First-principles data

tetragonal In2Te5 (I4/m, No. 87) was studied in r²SCAN, where its volume per atom equals 35.9 Å³ per atom. Measurements on In2Te5 (C2/c) find a volume of 35.19 Å³/atom (diffraction).

Within PBE+D3(BJ), hexagonal WMo3S8 (P-6m2, No. 187) (biaxially strained by +2% in the (0001) plane) is found to have a theoretical bandgap energy of 0.62 eV.

monoclinic Si6GeSn5 (Cm, No. 8) was studied in LDA, where its G_Hill equals 33.96 GPa, its E_VRH equals 85.26 GPa, its νH equals 0.255, its empirically predicted hardness HV equals 5.129 GPa, its polycrystalline longitudinal sound velocity equals 4.883 km/s and its aggregate shear-wave velocity VS equals 2.800 km/s.

tetragonal Pb2FeNbO6 (P4/mmm, No. 123) (fixed Ba2FeNbO6 cell) was studied in GGA-PBE, where its D(E) averaged from about 0.2 eV below to about 0.2 eV above EF equals 0.263 states/eV per atom, its DOS spin polarization near EF equals -49.47 % and its maximum atom-resolved spin moment equals 3.515 μ_B. Experimentally, unstrained PbFe0.5Nb0.5O3 (alloy, rhombohedral perovskite, R3) has an ordered moment of 2.55 μB (polycrystal, for Fe, 4.2 K, neutron diffraction).

Si2CGe (Pm) (+2.4% uniaxial strain along [001]) was studied in GGA-PBEsol, where its a equals 5.754 Å, its b equals 3.424 Å, its unit-cell parameter c equals 6.281 Å, its mass density equals 3.778 g/cm^3, its mean nearest-neighbour distance equals 2.057 Å and its distance from silicon to the closest atom in its first coordination shell equals 1.921 Å.

Within r²SCAN+D3(BJ), tetragonal Sn5MgO6 (P4mm, No. 99) (4 GPa) is found to have an a of 3.784 Å, a unit-cell parameter c of 13.12 Å, a mass density of 6.311 g/cm^3, a mean nearest-neighbour distance of 2.137 Å, a distance from magnesium to the closest atom in its first coordination shell of 1.945 Å and a longest center-to-vertex distance in the Mg coordination polyhedron of 1.945 Å.

Within r²SCAN, trigonal NaSnNiF6 (P321, No. 150) is found to have a maximum atom-resolved spin moment of 1.700 μ_B.

Within SevenNet-l3i5 (machine-learned potential), trigonal PbZnSb4O12 (P-31m, No. 162) is found to have a lowest Γ-point phonon frequency excluding acoustic modes (imaginary reported as negative) of 58.20 cm⁻¹.

trigonal KAlMo2O8 (P-3m1, No. 164) (biaxially strained by -2.4% in the (0001) plane) was studied in HSE06@PBE, where its theoretical bandgap energy equals 5.68 eV.

Within GGA-PBE, cubic Ag2SnCl6 (Fm-3m, No. 225) is found to have a volume per atom of 26.1 Å³ per atom.

Within LDA, tetragonal RbZn2Al2 (I4/mmm, No. 139) is found to have a lowest Γ-point phonon frequency excluding acoustic modes (imaginary reported as negative) of 37.78 cm⁻¹.

Within GFN1-xTB (tight binding), tetragonal Ga2AlAs3 (I-4m2, No. 119) is found to have a K0 of 59 GPa.

Within revTPSS, HfTaCSi (R3m) (on the lattice of HfWCSi) is found to have a D(E) averaged from about 0.2 eV below to about 0.2 eV above EF of 0.700 states/eV per atom and a Fermi velocity averaged over the Fermi surface of 3.610 10⁵ m/s.

Within PBE+U, monoclinic CoZnO2 (Cm, No. 8) (biaxially strained by -2.25% in the (001) plane) is found to have a theoretical bandgap energy of 0.52 eV.

Within MACE-MPA-0 (machine-learned potential), HfZr (P-6m2) (at 4.5 GPa) (remark: without LO-TO splitting) is found to have a top zone-centre optical mode of 108 cm⁻¹.

TaWMoAs3 (P3m1) was studied in PET-OMAD-S (machine-learned potential), where its G_Hill equals 98.56 GPa, its E_VRH equals 252.1 GPa, its C11 equals 255.9 GPa, its C12 equals 110.7 GPa, its C13 equals 167.8 GPa and its C33 equals 375.9 GPa.